Simulation summary

CoPdSi2 in P2_1, No. 4 was studied in PBE, where its density of states within about 0.2 eV of the Fermi energy equals 0.421 states/eV per atom.

Within PBE+D3(BJ), SnSSe in C2/m, No. 12 (under uniaxial strain of -0.5% in the [010] direction) is found to have an E_strained − E_unstrained of 0.191 meV/atom and an applied uniaxial stress (σ > 0 for tension) of -0.507 GPa.

Within SCAN, KH2PO3Te in Cm, No. 8 (under uniaxial strain of +2.4% in the [010] direction) is found to have an average electron effective mass of 0.64 m₀.

RuIrSe4 in P2/m, No. 10 was studied in rVV10, where its density of states within about 0.2 eV of the Fermi energy equals 1.063 states/eV per atom.

Within PBE+D3(BJ), 3R-MoSSe in R3m is found to have a bulk modulus of 60 GPa.

fcc elemental ruthenium was studied in r2SCAN, where its density of states within about 0.2 eV of the Fermi energy equals 1.044 states/eV per atom, its avg. Fermi velocity vF equals 7.057 10⁵ m/s, its polycrystalline shear modulus in the Voigt-Reuss-Hill approximation equals 191.8 GPa, its Young's modulus E in the Hill approximation equals 482.8 GPa, its ν_VRH equals 0.259 and its longitudinal sound velocity vl (polycrystalline) equals 6.912 km s⁻¹. Experimentally, Ru (P63/mmc) has a shear modulus of 170 GPa (296 K) and a longitudinal speed of sound of 6530 m/s. Experimentally, Ru (hcp, P63/mmc) has a Young's modulus of 414 GPa (293 K, static) and a Poisson's ratio of 0.25.

PbBi2TiO6 in R3 (-1% biaxial strain in the (0001) plane) was studied in r2SCAN (remark: doubtful), where its average electron effective mass equals 1.03 m₀.

Within PBE+D3, 14H-carborundum in P3m1, No. 156 (ε_biax = +1.5% in the (10-10) plane, all other strains zero) is found to have an average electron effective mass of 0.47 m₀. As measured, unstrained SiC (α, wurtzite, P63mc) has an electron mass of 0.6 m_e.

ReMo3S8 in Imm2, No. 44 was studied in PBE+D3(BJ), where its crystallographic density Dx equals 5.886 g cm⁻³, its avg. NN distance rNN equals 2.392 Å, its cell length a equals 3.134 Å, its cell parameter along the b axis equals 24.11 Å, its length of lattice vector c equals 5.455 Å and its avg. NN distance at the Re site (6 neighbors) equals 2.393 Å.

In3PAs2 in P3m1 was studied in PBEsol (remark: doubtful), where its single-crystal elastic constant C44 equals 23.63 GPa, its ν_VRH equals 0.312, its empirical-model Hv equals 3.823 GPa, its longitudinal sound velocity vl (polycrystalline) equals 4.172 km s⁻¹, its polycrystalline transverse sound velocity equals 2.180 km s⁻¹ and its Debye temperature from elastic constants equals 241.2 K.

In3GaO6 in R3, No. 146 (ε_biax = +2.4% in the (0001) plane, all other strains zero) was studied in r2SCAN+D3(BJ), where its E_strained − E_unstrained equals 19.99 meV/atom and its mean in-plane stress (negative in compression) equals 10.65 GPa.

Within PBE, Cr2Fe2Ni in Fmm2 is found to have a crystallographic density Dx of 8.021 g cm⁻³, an avg. NN distance rNN of 2.443 Å, a cell length a of 2.934 Å, a cell parameter along the b axis of 3.914 Å, a length of lattice vector c of 19.79 Å and an avg. NN distance at the Cr site (14 neighbors) of 2.618 Å.

Pt4Ni4GeSi7 in Pm (-2.4% biaxial strain in the (001) plane) was studied in PBE, where its density of states within about 0.4 eV of the Fermi energy equals 0.315 states/eV per atom, its E_strained − E_unstrained equals 16.24 meV/atom and its mean in-plane stress (negative in compression) equals -7.849 GPa.

Within LDA, NaTaSO2 in P4/mmm, No. 123 (-2% (110) biaxial strain) is found to have a cell length a of 3.886 Å, a length of lattice vector c of 4.815 Å, a crystallographic density Dx of 6.123 g cm⁻³, an avg. NN distance rNN of 2.188 Å, a distance from sodium to the closest atom in its first coordination shell of 2.701 Å and a d_max from Na to its first coordination shell of 2.794 Å.

cubic perovskite strontium titanium trioxide (+3% (001) biaxial strain) was studied in PBEsol, where its volume equals 12.3 A^3/atom. Experiment gives unstrained SrTiO3 (Pm-3m) a volume of 11.91 Å³/atom (diffraction).

Within PBE, YCuCoP2 in I-4m2, No. 119 (under uniaxial strain of -1.5% in the [001] direction) is found to have a cell length a of 3.881 Å, a length of lattice vector c of 9.524 Å, a crystallographic density Dx of 6.329 g cm⁻³, an avg. NN distance rNN of 2.429 Å, a distance from yttrium to the closest atom in its first coordination shell of 2.980 Å and a d_max from Y to its first coordination shell of 3.071 Å.

Within PBE, scandium orthoaluminate in R32, No. 155 is found to have a volume of 10.3 A^3/atom. In experiments on ScAlO3 (Pnma), the volume is 9.30 Å³/atom (diffraction).

NiPd2In in F-43m (at 6 GPa) was studied in PBEsol, where its volume equals 14.3 A^3/atom.

Within MACE-MPA-0+D3(BJ) (machine-learned potential), In4TeSeS2 in P3m1, No. 156 is found to have a bulk modulus of 25 GPa.

Within PBEsol, a sheet of Re2Te3S is found to have a density of states within about 0.2 eV of the Fermi energy of 0.232 states/eV per atom.

Within PET-OMat-S (machine-learned potential), fcc aluminium is found to have a bulk modulus of 76 GPa. In experiments on it, the bulk modulus is 70 GPa.

CdS in P63mc was studied in r2SCAN, where its orientationally averaged effective hole mass (harmonic average) equals 0.373 m₀. As measured, CdS (wurtzite, zincblende) has a hole mass of 0.8 m_e (300 K).

Within r2SCAN, tetragonal WO3 in P4/ncc (+2.4% biaxial strain in the (001) plane) is found to have a strain perpendicular to the (001) plane of -0.872 %.

Within PBE, trigonal barium silicide (-4.5% (0001) biaxial strain) is found to have a density of states within about 0.2 eV of the Fermi energy of 0.282 states/eV per atom, an avg. Fermi velocity vF of 5.552 10⁵ m/s, an E_strained − E_unstrained of 45.60 meV/atom and a mean in-plane stress (negative in compression) of -6.741 GPa.

hafnium zirconate in P-4m2, No. 115 (at a pressure of 12 GPa) was studied in GW (G0W0@PBE), where its theoretical Eg (direct) equals 6.055 eV.

wurtzite aluminium nitride in P6_3mc, No. 186 was studied in PBE, where its Debye temperature from elastic constants equals 921.5 K. Experimentally, AlN (P63mc) has a Debye temperature of 1150 K (wurtzite).

Within r2SCAN, Ru4GeP in P4mm is found to have a theoretical band gap of 0.00 eV.

Within PBEsol+D3(BJ), K2Hg3Te4 in P-43m, No. 215 (at a pressure of 1 GPa) is found to have a theoretical band gap of 0.57 eV.

MoNb2CN2 in P3m1, No. 156 was studied in PET-OMAD-S (machine-learned potential), where its polycrystalline shear modulus in the Voigt-Reuss-Hill approximation equals 63.03 GPa, its Young's modulus E in the Hill approximation equals 175.8 GPa, its single-crystal elastic constant C11 equals 414.0 GPa, its single-crystal elastic constant C12 equals 192.6 GPa, its single-crystal elastic constant C13 equals 229.9 GPa and its single-crystal elastic constant C33 equals 359.3 GPa.

Sc5Al3N8 in P-6m2, No. 187 (ordered P-6m2 structure with 75% unlike-atom pairs) was studied in r2SCAN, where its theoretical Eg (direct) equals 2.415 eV.

Pb2NbTiO6 in P4/mmm (+2% uniaxial strain along [110]) was studied in PBE, where its total magnetic moment per atom equals 0.00 Bohr magnetons per atom.

Within WC, NbSbO5 in Cc (-0.8% biaxial strain in the (001) plane) is found to have a theoretical band gap of 2.12 eV.